F₈MgSb₂ (C2/m, No. 12) / DFT-LDA (remark: doubtful: it relaxed to a cell whose proportions differ from the given one's by over 8%) / formation energy: -2.70 eV atom⁻¹
CN₂OZr₄ (P2/m, No. 10) / MACE-MPA-0 (machine-learned potential) / shear modulus (VRH average): 120.6 GPa / polycrystalline Young's modulus (Hill): 309.3 GPa / Poisson's ratio (Voigt–Reuss–Hill average): 0.282 / longitudinal wave velocity of the polycrystalline aggregate: 7.538 km/s / isotropic aggregate V_S: 4.152 km/s / θ_D from the mean sound velocity: 593.8 K
Be₂P₂Sr (I4/mmm, No. 139) / hybrid DFT (HSE06) / mean atomic volume: 16.7 Å³ per atom
Ag₃Bi₄ZnZr₄ (I4mm, No. 107) / PET-OMat-S (machine-learned potential) / lowest Γ-point phonon frequency excluding acoustic modes (imaginary reported as negative): 55.06 cm^-1
Al₂As₅In₅Sb₂ (R3m, No. 160) / DFT (PBEsol) / lowest Γ-point phonon frequency excluding acoustic modes (imaginary reported as negative): 23.21 cm^-1 / lattice thermal conductivity at 300 K, averaged over x, y and z: 8.293 W/(m K) / κ_L (⊥ c, 300 K): 9.663 W/(m K) / c-axis lattice thermal conductivity at 300 K: 5.554 W/(m K) / lattice thermal conductivity (κ_xx + κ_yy + κ_zz)/3 at 300 K with one isotope per element: 8.316 W/(m K)
TiPd2Cu (I4/mmm) / DFT (PBEsol) / lowest Γ-point phonon frequency excluding acoustic modes (imaginary reported as negative): 138.6 cm^-1 / phonon-limited in-plane resistivity ρ_ab at 300 K: 14.41 uOhm cm / phonon-limited electrical resistivity ρ_c at 300 K: 7.275 uOhm cm / electron-phonon coupling constant λ: 0.160 / mean free path of electrons at 300 K: 12.17 nm
SnGe2C (R3m) / hybrid DFT (HSE06) (remark: doubtful: it includes the strain energy of another functional's geometry) / formation energy: 0.51 eV atom⁻¹
AgCdO₄P (I4̄, No. 82), in the NaCdPO₄ lattice / GW (G0W0@r²SCAN) / theoretical energy gap: 3.84 eV
BaHfO₈V₂ (P3̄m1, No. 164) / PET-OMat-S (machine-learned potential) / c44: 27.21 GPa / Poisson's ratio (Voigt–Reuss–Hill average): 0.306 / longitudinal wave velocity of the polycrystalline aggregate: 4.802 km/s / isotropic aggregate V_S: 2.540 km/s / θ_D from the mean sound velocity: 326.9 K
trigonal Se (P3121), -3% biaxial strain in the (0001) plane / DFT-LDA / theoretical minimum vertical band gap: 0.628 eV; vs experiment: unstrained Se (P3221): smallest direct gap = 1.95 eV (at an unstated temperature)
Mo₂S₇SeW₂ (P3m1, No. 156), -0.75% biaxial strain parallel to (0001) / PET-OMAD-S+D3(BJ) (machine-learned potential) / mean atomic volume: 16.5 Å³ per atom
Ag₂BaS₄Si (I222, No. 23), in the BaAg₂SiSe₄ lattice / SevenNet-0 (machine-learned potential) (remark: without LO-TO splitting) / highest optical phonon frequency at Γ: 417 cm^-1
C₃HfNbTa (P3m1, No. 156), +1.2% biaxial strain parallel to (112̄0) / DFT (PBEsol) / room-temperature resistivity: 21.1 uOhm cm
HgMg₂PbTe₄ (P3m1, No. 156) / DFT (r2SCAN) / average electron effective mass: 0.17 m_0
MoNi (Pmma, No. 51) / DFT-LDA / mean atomic volume: 12.4 Å³ per atom
PtAgCu2 (P2/m) / DFT (r2SCAN) / room-temperature resistivity: 3.9 uOhm cm
B4N3As (P3m1), +2.4% biaxial strain in the (0001) plane / DFT (r2SCAN) / room-temperature resistivity: 68.7 uOhm cm
Cd₆S₅Se (P3̄m1, No. 164) / DFT (r2SCAN) / mean atomic volume: 20.7 Å³ per atom
LaPd2Al (Pmmn), on the lattice of SrPd2Al / DFT (PBEsol) / electron-phonon coupling constant λ: 0.399 / mean free path of electrons at 300 K: 5.813 nm
Br₆RbSnY (P312, No. 149) / MACE-MPA-0 (machine-learned potential) / c44: 5.41 GPa / Poisson's ratio (Voigt–Reuss–Hill average): 0.308 / longitudinal wave velocity of the polycrystalline aggregate: 2.248 km/s / isotropic aggregate V_S: 1.185 km/s / θ_D from the mean sound velocity: 112.4 K
Al₃PSb₂ (I4̄m2, No. 119), -3% biaxial strain parallel to (001) / DFT (PBEsol) / mean atomic volume: 25.1 Å³ per atom
Cu₂HgSe₂Te₂Zr (Fmm2, No. 42), -1% biaxial strain parallel to (100) / Hartree-Fock / E_strain: 1.150 meV/atom / average in-plane stress (σ_xx + σ_yy)/2 (tensile > 0): -0.556 GPa
ordered SnSe₀.₅Te₀.₅ (Pmmn, No. 59) / DFT (PBEsol) / a-axis lattice constant: 4.324 angstrom / b lattice parameter: 6.141 angstrom / lattice parameter c: 8.640 angstrom / crystal density: 6.427 g/cm³ / mean nearest-neighbour (NN) spacing: 2.999 angstrom
Al₅Ta₃ (Fmm2, No. 42) / AM05 / formation energy: -0.11 eV atom⁻¹